First-principles data

[PBEsol] orthorhombic In5P3Sb2 [#44], under biaxial strain of +1.5% in the (001) plane: E_strain = 2.837 meV per atom, mean in-plane stress σ∥ (positive = tensile) = 1.043 GPa
[HSE12s] tetragonal TaPd6Al [#123], +2% [001] uniaxial strain: calculated electronic band gap = 0.0 eV
[PBEsol] cubic ZnCoAl4O8 [#216]: net magnetic moment μ = 0.2 μ_B/atom
[PBEsol] orthorhombic BaCoO2 [#67], +1.5% equibiaxial strain in (010), other strain components zero: mean density of states in a window of roughly ±0.4 eV centred on EF = 0.825 states/eV per atom, highest spin magnetic moment among all atomic sites = 2.049 μ_B, mean in-plane stress σ∥ (positive = tensile) = 3.473 GPa
[r2SCAN+D3(BJ)] SiCAs2 [Pmn21]: ρ_calc = 4.661 g/cc, ⟨dNN⟩ = 1.973 Å, lattice constant a = 3.462 Å, b = 5.764 Å, lattice parameter c = 6.783 Å
[PBEsol] tetragonal CoSn2 [#140], -2.25% [001] uniaxial strain: mean density of states in a window of roughly ±0.2 eV centred on EF = 0.459 states/eV per atom, E_strain = 5.376 meV per atom, uniaxial stress σ (positive in tension) = -4.561 GPa
[mBJ] Sr2BiNbO6 [C2/m]: calculated electronic band gap = 2.6 eV
[HSE06] trigonal Mg3Cd2HgSe6 [#156], P = 4 GPa: CBM effective mass = 0.15 mₑ
[PET-OMAD-S (machine-learned potential)] tetragonal CdHfF6 [#123], P4/mmm-ordered, unlike-pair fraction 33%: cell volume per atom = 19 A^3/atom
[MACE-MPA-0 (machine-learned potential)] monoclinic Co3CuNi4 [#8], +3% equibiaxial strain in (001), other strain components zero: E_strain = 27.12 meV per atom, mean in-plane stress σ∥ (positive = tensile) = 12.02 GPa
[HSE06] tetragonal BeCN2 [#122], under biaxial strain of -0.75% in the (001) plane: CBM effective mass = 0.86 mₑ
[PBEsol] tetragonal FePdNi [#107]: energy difference ΔE with respect to the C2/m phase = 8.55 meV per atom, polycrystalline Poisson's ratio ν (Hill average) = 0.316, polycrystalline longitudinal elastic wave velocity vl = 5.669 km s⁻¹, transverse sound velocity vt of the polycrystalline aggregate = 2.941 km s⁻¹, elastic Debye temperature θD = 425.4 K
[PBEsol] trigonal PbGeSeO6 [#149]: cell volume per atom = 13 A^3/atom
[LDA] Sb2S3, sheet, εxx = +1.6%, other strain components zero, x ∥ shortest lattice vector: calculated electronic band gap = 1.1 eV
[RPA@r2SCAN] BiAsTe3 [R3m]: heat of formation = -0.1 eV/atom
[rVV10] hexagonal TaRu2 [#181] (remark: doubtful: it includes the strain energy of another functional's geometry): heat of formation = 0.0 eV/atom
[optB88-vdW] monoclinic ZnFe2Se4 [#12] (remark: doubtful: it includes the strain energy of another functional's geometry): heat of formation = -0.2 eV/atom
[PBEsol] rhombohedral NaLiGeTeO6 [#146], under biaxial strain of +2% in the (0001) plane (remark: doubtful): harmonic mean of the directional hole effective masses = 4.442 mₑ
[r2SCAN+D3(BJ)] trigonal MoCl6 [#162], P = 2 GPa (remark: doubtful): CBM effective mass = 0.84 mₑ
[evGW0@r2SCAN] triclinic Mg3ZnHg2S4Se2 [#1]: calculated direct gap Eg,dir = 2.926 eV
[PET-MAD-S 1.6 (machine-learned potential)] TaIrGe [P-42m]: transverse sound velocity vt of the polycrystalline aggregate = 2.247 km s⁻¹, elastic Debye temperature θD = 284.1 K
[AK13] rhombohedral Cd3Al2S5Se [#146]: CBM effective mass = 0.42 mₑ
[PBEsol] trigonal RaMnTeO6 [#149], P = 4 GPa: cell volume per atom = 14 A^3/atom
[PBEsol] orthorhombic RbKS [#62]: cell volume per atom = 32 A^3/atom
[rVV10] monoclinic C38H22 [#14], P = 2 GPa (remark: without LO-TO splitting): highest-frequency Γ mode without LO–TO splitting = 3167 cm-1
[PBEsol] trigonal SrMgZnF6 [#149], under biaxial strain of +1% in the (0001) plane: calculated direct gap Eg,dir = 5.325 eV
[PBEsol] tetragonal TiRh4Zn2Ge [#123], +2% equibiaxial strain in (001), other strain components zero: calculated electronic band gap = 0.0 eV
[PBEsol] Yb2PdAuSb2 [P-4m2]: heat of formation = -0.9 eV/atom
[PBEsol] orthorhombic BaCu3O4 [#65], -2.25% [100] uniaxial strain: cell volume per atom = 15 A^3/atom [experiment: unstrained BaCu3O4 (Cmmm): volume = 14.97 Å³/atom (diffraction)]
[r2SCAN] hexagonal Sc4InSnC2 [#187]: bulk modulus B0 = 95 GPa
[r2SCAN+rVV10] trigonal SnGe2C [#156]: lattice constant a = 3.887 Å, lattice parameter c = 12.78 Å, ρ_calc = 5.479 g/cc, ⟨dNN⟩ = 2.231 Å
[PBEsol] Ca3MgZn2N2Sb2 [Pm]: reflectance at 589 nm = 40.45 %, refractive index at a wavelength of 589 nm = 4.285, imaginary refractive index (589 nm) = 0.924, refractive index at a wavelength of 193 nm = 1.215, imaginary refractive index (193 nm) = 1.954